- RbKPdBr$_{3}$Cl (space group Pm, monoclinic): PET-MAD-S 1.6 (machine-learned potential) bulk modulus B$_{0}$ 12 GPa
- LaY$_{4}$Cd (space group P4/mmm, tetragonal): DFT (PBEsol) bulk modulus B$_{0}$ 43 GPa
- Ba$_{2}$NaAuO$_{4}$ (space group P4/mmm, tetragonal): HSE06 hybrid DFT bulk modulus B$_{0}$ 83 GPa
- Ba$_{4}$Ga$_{3}$Si$_{5}$ (space group P3m1, trigonal): PET-OMat-S (machine-learned potential) bulk modulus B$_{0}$ 45 GPa
- CaCuIn$_{5}$ (space group P4/mmm, tetragonal): PET-OMat-S (machine-learned potential) bulk modulus B$_{0}$ 37 GPa
- BeCu$_{2}$GeS$_{4}$ (space group I-42m, tetragonal): DFT (PBEsol) bulk modulus B$_{0}$ 90 GPa
- Zr5AlC2 (space group P-6m2): DFT (PBEsol) bulk modulus B$_{0}$ 126 GPa
- Mg$_{2}$Ga$_{2}$Se$_{3}$Te$_{2}$ (space group P-3m1, trigonal): PET-OMAD-S+D3(BJ) (machine-learned potential) bulk modulus B$_{0}$ 46 GPa
- In$_{3}$GaAlP$_{5}$ (space group Cm, monoclinic): PET-OMat-S (machine-learned potential) bulk modulus B$_{0}$ 66 GPa
- PtAu$_{2}$In (space group I-4m2, tetragonal): DFT (PBEsol) bulk modulus B$_{0}$ 172 GPa
- BaSrF$_{4}$ (space group P4/nmm, tetragonal), superlattice with 2/2 periodicity: PET-MAD-S 1.6 (machine-learned potential) bulk modulus B$_{0}$ 66 GPa
- BaAuZn2Sn (space group I4mm): DFT (PBEsol) bulk modulus B$_{0}$ 63 GPa
- PtRh$_{2}$ (space group Cmcm, orthorhombic): DFT (PBEsol) bulk modulus B$_{0}$ 290 GPa [expt.: Rh0.66Pt0.33 (fcc solid solution, Fm-3m): bulk modulus = 259 GPa (300 K, synchrotron XRD in diamond anvil cell)]
- Fe6Co3SiGe2 (space group C2/m): PET-OMat-S (machine-learned potential) bulk modulus B$_{0}$ 160 GPa
- GaAl3InBAs6 (space group Cm): DFT (PBEsol) bulk modulus B$_{0}$ 72 GPa
- ScRhAu2 (space group P4/mmm): HSE06 hybrid DFT bulk modulus B$_{0}$ 162 GPa
- Ti$_{2}$Ru$_{4}$RhAl$_{3}$ (space group P4mm, tetragonal): DFT (PBEsol) bulk modulus B$_{0}$ 223 GPa
- NaLa$_{2}$TaSO$_{5}$ (space group Pc, monoclinic): MACE-MPA-0+D3(BJ) (machine-learned potential) bulk modulus B$_{0}$ 61 GPa
- Ca$_{2}$AlNO$_{2}$ (space group Cmc2$_{1}$, orthorhombic): DFT (PBEsol) bulk modulus B$_{0}$ 109 GPa
- AgPtSb (space group F-43m, cubic): PET-MAD-S 1.6 (machine-learned potential) bulk modulus B$_{0}$ 129 GPa
- cubic CaGeO$_{3}$ perovskite (space group Pm-3m, cubic): AFQMC bulk modulus B$_{0}$ 207 GPa [expt.: CaGeO3 (orthorhombic perovskite, Pnma): bulk modulus = 194 GPa (single crystal, high-pressure single-crystal X-ray diffraction)]
- Mg$_{3}$La$_{3}$Zn$_{2}$Al (space group P-62m, hexagonal): DFT (PBEsol) bulk modulus B$_{0}$ 48 GPa
- Y$_{2}$PtAg (space group Amm2, orthorhombic): HSEsol bulk modulus B$_{0}$ 90 GPa
- KNa$_{2}$Au$_{3}$BiSb (space group R3m, rhombohedral): SOGGA bulk modulus B$_{0}$ 31 GPa